DFT results

When orthorhombic SnPbSi in No. 44 is calculated with r2SCAN (remark: without LO-TO splitting), the highest zone-center phonon is 343 cm-1.

We ran r2SCAN on tetragonal TaPd2Pt in No. 123 (remark: without LO-TO splitting) and found that its highest zone-center phonon is 201 cm-1.

When tetragonal RbCa4P2As in No. 123 is calculated with PBEsol (remark: without LO-TO splitting), the highest zone-center phonon is 282 cm-1.

We ran r²SCAN+D3(BJ) on rhombohedral LiCuHfBr6 in No. 146 (remark: without LO-TO splitting) and found that its highest zone-center phonon is 253 cm-1.

Experimentally, unstrained SiS2 (bulk chain structure of edge-sharing tetrahedra, Ibam) has a highest zone-centre phonon of 630 cm⁻¹ (Raman). We ran r²SCAN+D3(BJ) on CdI2-type SiS2 in P-3m1 (+3% biaxial strain in the (0001) plane) (remark: without LO-TO splitting) and found that its highest zone-center phonon is 544 cm-1.

When trigonal Ti3S2Te4 in No. 156 is calculated with r²SCAN+rVV10 (remark: without LO-TO splitting), the highest zone-center phonon is 336 cm-1.

We ran PBEsol on WO3 in Pbcn (remark: without LO-TO splitting) and found that its highest zone-center phonon is 1063 cm-1.

When HfAg2In in F-43m is calculated with PET-OMAD-S (machine-learned potential) (remark: without LO-TO splitting), the highest zone-center phonon is 155 cm-1.

We ran CHGNet 0.3.0 (machine-learned potential) on trigonal Zn2Cd4SeTe5 in No. 156 (-1.5% biaxial strain in the (0001) plane) (remark: without LO-TO splitting) and found that its highest zone-center phonon is 153 cm-1.

When orthorhombic SnSe in No. 42 (at 1 GPa) is calculated with r²SCAN+rVV10 (remark: without LO-TO splitting), the highest zone-center phonon is 165 cm-1.

When rhombohedral Ta4W in No. 166 is calculated with HSE06 (remark: without LO-TO splitting), the highest zone-center phonon is 175 cm-1.

We ran PBEsol on AuPbAs in P3m1 (remark: without LO-TO splitting) and found that its highest zone-center phonon is 176 cm-1.

We ran BEEF-vdW on Sc2PdAg in P4/mmm (remark: without LO-TO splitting) and found that its highest zone-center phonon is 226 cm-1.

We ran PET-MAD-S 1.6 (machine-learned potential) on tetragonal SrPd2Au4 in No. 139 (remark: without LO-TO splitting) and found that its highest zone-center phonon is 197 cm-1.

We ran r2SCAN on orthorhombic Mg3HgS4 in No. 65 (+5.4% shear strain between [100] and [010]) (remark: without LO-TO splitting) and found that its highest zone-center phonon is 319 cm-1.

We ran r2SCAN on SrCaHf2N4 in P4mm (+1.6% biaxial strain in the (001) plane, other dimensions held) (remark: without LO-TO splitting) and found that its highest zone-center phonon is 744 cm-1.

When wurtzite-kesterite Ag2ZnSnS4 (-0.75% biaxial strain in the (001) plane) is calculated with PBEsol (remark: without LO-TO splitting), the highest zone-center phonon is 346 cm-1.

When hexagonal BaPt3Ag2 in No. 191 is calculated with r2SCAN (remark: without LO-TO splitting), the highest zone-center phonon is 205 cm-1.

We ran PET-OMat-S (machine-learned potential) on trigonal Mg2Cd4Se5Te in No. 156 (remark: without LO-TO splitting) and found that its highest zone-center phonon is 281 cm-1.

When Ba3CaAu in Pm-3m is calculated with vdW-DF-cx (remark: without LO-TO splitting), the highest zone-center phonon is 143 cm-1.

We ran r2SCAN on monoclinic GeNbSi2C3Sn in No. 8 (remark: without LO-TO splitting) and found that its highest zone-center phonon is 756 cm-1.

When Mg2La in Fd-3m is calculated with SevenNet-l3i5 (machine-learned potential) (remark: without LO-TO splitting), the highest zone-center phonon is 297 cm-1.

When tetragonal Cs3AuBr2 in No. 139 (on the lattice of Cs3AuI2) is calculated with PBEsol (remark: without LO-TO splitting), the highest zone-center phonon is 65 cm-1.

When WMo8 in I4/mmm (+1.2% biaxial strain in the (100) plane) is calculated with r2SCAN (remark: without LO-TO splitting), the highest zone-center phonon is 265 cm-1.